Computed values

Calculations on a neutral vacant tungsten site (Va_W) (site 1 of 2) in Ta₅W₂VC₈ [No. 8] (48-atom cell, from the pure elements) with r²SCAN+D3(BJ)-ATM (remark: doubtful: it includes the strain energy of another functional's geometry) yield a formation enthalpy of 1.9 eV. With r²SCAN+SOC, we obtain for the (010) surface of Ga3NAsSb [Imm2] (9.8 Å film) (remark: doubtful: it includes the strain energy of another functional's geometry) an E_surf of 0.3 J m-2. With HSE, we obtain for a slab cut parallel to the (112̄0) plane of magnesium cyanamide (about 8 Å thick, with Ba for the outermost Mg) a calculated band gap E_g of 2.5 eV. With GGA-PBEsol, we obtain for zinc metasilicate [No. 72] (remark: doubtful: the cells may differ in a second way, such as a distortion that only some of them made, so their differences needn't come from the stated change) a hole effective mass m_h* harmonically averaged over directions of 1.584 m0. With r²SCAN, we obtain for a neutral aluminum-on-copper antisite (Al_Cu) in Sr₂Cu₃Al₆ [No. 157] (33-atom cell) a density of states within about 0.4 eV of the Fermi energy of 0.398 states/eV per atom. Calculations on MoRh4 [C2/m] with r²SCAN yield a density of states within about 0.4 eV of the Fermi energy of 1.090 states/eV per atom. With SevenNet-0 (machine-learned potential), we obtain for a zinc-for-copper substitution (Zn_Cu) in Hf₄CuP [No. 124] (1 in 4) a ΔE_sub of -0.2 eV. With HSE, we obtain for a neutral native bismuth interstitial (Biᵢ) in AgCuBiO₄ [No. 74] (28-atom cell, from the pure elements) (remark: doubtful: it includes the strain energy of another functional's geometry) a formation enthalpy of 0.3 eV. With GGA-PBEsol, we obtain for Zr substituting for Hf in HfNi2Cu [I4/mmm] (1 in 8) a ΔE_sub of 0.2 eV. With HSE, we obtain for the (110) surface of Lu₅Ir₂ [No. 15] (11.6 Å film) (remark: doubtful: it includes the strain energy of another functional's geometry) an E_surf of 1.3 J m-2. With MGGAC, we obtain for the (110) surface of Fr₅Br₂I₃ [No. 12] (10.1 Å film) an ionization energy of 5.6 eV. Calculations on W substituting for Mg in orthorhombic MgGeN2 [Pna21] (1 in 8) with GGA-PBEsol yield a cell spin magnetic moment of 1.926 Bohr magnetons. Calculations on Ca₆NiRhCu₂ [No. 6] with r²SCAN yield a mean Rh–neighbor distance (9 nearest neighbors) of 3.113 angstrom and a mean Ni–neighbor distance (9 nearest neighbors) of 3.145 angstrom. With GGA-PBEsol, we obtain for the (112̄0) surface of UBi₂O₆ [No. 164] (7.8 Å film) an ionization energy of 5.4 eV. Calculations on the (110) surface of Ag₂MnCr₂S₆ [No. 12] (10.1 Å film) with PBEsol+SOC (remark: doubtful: it includes the strain energy of another functional's geometry) yield an E_surf of 0.7 J m-2. Calculations on Sc₂RuBi [No. 123] with GGA-PBEsol yield a G_Hill of 20.71 GPa, a modulus of elasticity (Hill average) of 57.44 GPa, an elastic stiffness c11 of 198.3 GPa, an elastic stiffness c12 of 47.32 GPa, an elastic stiffness c13 of 55.97 GPa and an elastic stiffness c33 of 92.37 GPa. Calculations on the (100) surface of In₅As₂Sb₃ [No. 44] (9.0 Å film) with rMS-RPBEl yield an ionization energy of 4.6 eV. Experiment gives MoSSe (Janus 1H monolayer, P3m1) an optical gap of 1.75 eV (monolayer, 77 K, photoluminescence). With DD-PBE0, we obtain for a neutral sulfur-on-selenium antisite (S_Se) in MoSSe [No. 51] (24-atom cell) a calculated widest DOS gap near the Fermi level E_F of 1.164 eV and a calculated highest occupied to lowest unoccupied eigenvalue gap of 1.164 eV. With HSE, we obtain for the (010) surface of AgCoF₄ [No. 65] (10.9 Å film) (remark: not the ground state) a calculated band gap E_g of 2.6 eV. With r²SCAN, we obtain for the (100) surface of Ti₃Sn [No. 139] (4.0 Å film) a density of states within about 0.2 eV of the Fermi energy of 1.042 states/eV per atom. With HSE, we obtain for a slab cut parallel to the (112̄0) plane of MgCd₂HgTe₄ (about 9 Å thick, with Se for the outermost Te) a calculated min. direct gap of 1.889 eV. With HSE, we obtain for NaBa₃RuO₆ [No. 167] (remark: not the ground state) a calculated widest DOS gap near the Fermi level E_F of 2.490 eV, a calculated highest occupied to lowest unoccupied eigenvalue gap of 2.490 eV and a largest single-site spin moment (m_max) of 1.873 Bohr magnetons. Calculations on ZrPd₆Au₂ [No. 12] with GGA-PBEsol yield a density of states within about 0.4 eV of the Fermi energy of 0.570 states/eV per atom. With r²SCAN, we obtain for a neutral Mg vacancy (6-fold site) in Ba6Mg7 [R-3m] (26-atom cell) an average outward displacement of the defect's nearest neighbors of 0.035 angstrom and a displacement d_max of the most displaced host atom of 0.117 angstrom.